In experiments on K2Al2Sb2O7 (P-3m1), the volume is 17.00 Å³/atom (293 K, diffraction). r2SCAN+rVV10 gives K2Al2Sb2O7 (space group P-3m1) a volume of 17 Å³ per atom.
linear response in PBEsol predicts that tetragonal B2LiNb2 (space group P4/mbm, #127) has an electron-phonon coupling λ of 0.54.
r2SCAN+D4 predicts that orthorhombic bismuth bromide (BiBr3) (space group Pnnm, #58) has a density-of-states mass of the electrons of 2.40 mₑ, an electrons' least distance to the next band, among the states near their edge of 0.00 eV, an electron mass in the lightest direction of 0.53 mₑ, an electron mass in the heaviest direction of 2.66 mₑ, an electrons' distance to the next band at their edge of 0.13 eV and a density-of-states mass of the holes of 2.14 mₑ.
Boltzmann equation in PET-MAD, on a structure that the potential relaxed and DFT didn't gives KCaBi (space group P4/nmm) (temperature: 300) a share of the lattice thermal conductivity that is tunnelling between modes at 300 K by the Boltzmann equation in a learned potential of 3 %, a share of the heat-carrying phonons' scattering that is by four-phonon collisions at 300 K by the Boltzmann equation in a learned potential of 11 % and a free path beyond which half of the heat is carried at 300 K by the Boltzmann equation in a learned potential of 16.7 nm.